tetragonal WGeSi(110) (space group I4mm, #107), film 11.6 angstroms in thickness by PET-MAD-S 1.6 (machine-learned potential) -> surface formation energy 1.7 J/m²
corundum-type indium sesquioxide (space group R-3c, #167) by PET-OMat-S+D3(BJ) (machine-learned potential) -> volume per atom 13 Å³ per atom; vs measured: volume = 12.61 Å³/atom (diffraction)
monoclinic Pt4Ni3 intermetallic (space group Cm, #8) by EAM (force field) -> K_0 218 GPa
orthorhombic Be2MgB2O6 (space group Pnnm, #58) by PBE (remark: doubtful: it includes the strain energy of another functional's geometry) -> E_mix (ref. Mg3B2O6 and Be3B2O6, both Pnnm) 98.43 meV/atom